Cu1 Lu3 S3 Te2 (P-62m) was studied in PBEsol+D3, where its theoretical energy gap equals 1.43 eV.
B11 TiCu (uniaxially strained by -1.5% along [110]) was studied in WC, where its theoretical energy gap equals 0.00 eV.
Ba3 O9 Sn1 Ti2 (P4/mmm) was studied in r2SCAN, where its theoretical energy gap equals 2.12 eV.
Within HSE06, As1 Ba1 Ca1 I1 (Pmm2) (keeping the BaCaPI lattice) is found to have a theoretical energy gap of 1.27 eV.
Experimentally, unstrained AgCl (Fm-3m) has a band gap of 3.2 eV (298 K). rock-salt AgCl (Fm-3m) (-1.6% uniaxial strain along [001]) was studied in GW (G0W0 from PBE), where its theoretical energy gap equals 2.33 eV.
Within PBEsol, Ge4 Li1 Na3 (Pnma) is found to have a theoretical energy gap of 0.93 eV.
In experiments on unstrained Te (hexagonal, P3121), the band gap is 0.33 eV. tellurium-I (uniaxially strained by +1% along [11-20]) was studied in LDA, where its theoretical energy gap equals 0.00 eV.
Within LDA, Ag2 Bi2 S1 Se3 (Imm2) (keeping the Na2Bi2Se3S lattice) (remark: doubtful: the gap is so narrow that the bands may be crossed or inverted) is found to have a theoretical energy gap of 0.05 eV.
Within r2SCAN, Ga1 O3 Sc1 (R3c) is found to have a theoretical energy gap of 4.67 eV.
Experimentally, Mg1 O4 Zn3 (alloy, P63mc) has a band gap of 3.83 eV (film, optical absorption). Mg1 O4 Zn3 (P3m1) (uniaxially strained by -3% along [0001]) was studied in rSCAN, where its theoretical energy gap equals 1.69 eV.
Within PBE, dihafnium sulfide (Hf2S) (P6_3/mmc) (external pressure of 8 GPa) is found to have a theoretical energy gap of 0.00 eV.
Ag1 Sn1 (R-3m) was studied in r²SCAN+D3(BJ), where its theoretical energy gap equals 0.00 eV.
Within HSE06@PBE, scheelite-type zirconium germanate ((110) biaxial strain, ε_∥ = +2.4%, ε_⊥ = 0) is found to have a theoretical energy gap of 5.65 eV.
A sheet of WSeTe was studied in r2SCAN, where its theoretical energy gap equals 1.37 eV.
Within PBEsol, As2 Cr1 K1 S7 (C2) (biaxially strained by +0.8% in the (001) plane) is found to have a theoretical energy gap of 0.45 eV.
Ge1 Si3 (P-4m2) (biaxially strained by -1% in the (100) plane) was studied in PBE, where its theoretical energy gap equals 0.33 eV.
Within PBEsol, Ba1 Hf1 O6 Sr1 Ti1 (P4_2/mmc) is found to have a theoretical energy gap of 2.42 eV.
Li3 N1 O4 (Pnma) was studied in HSE06@PBE, where its theoretical energy gap equals 7.48 eV.
CoAgAl (P3m1) was studied in r2SCAN, where its theoretical energy gap equals 0.00 eV.
As measured, unstrained InGaO3 (β-Ga2O3 type, C2/m) has a band gap of 3.3 eV (approximate). Within HSE06@PBE, monoclinic InGaO3 ([010] axis strained by -1.5%, remaining dimensions unchanged) is found to have a theoretical energy gap of 3.44 eV.
F4 Mn1 Ni1 (Cmmm) was studied in revPBE, where its theoretical energy gap equals 0.66 eV.
Within LDA, Sc2InN3 (I4/mmm) is found to have a theoretical energy gap of 0.36 eV.
Within PBEsol, Gd1 Na1 S1 Se1 (R3m) (biaxially strained by -3% in the (0001) plane) is found to have a theoretical energy gap of 1.25 eV.
As measured, GaP (P63mc) has a band gap of 2.19 eV (nanostructure, film, 10 K, photoluminescence excitation). hexagonal gallium phosphide (biaxially strained by +3% in the (11-20) plane) was studied in GW (G0W0 from PBE), where its theoretical energy gap equals 1.76 eV.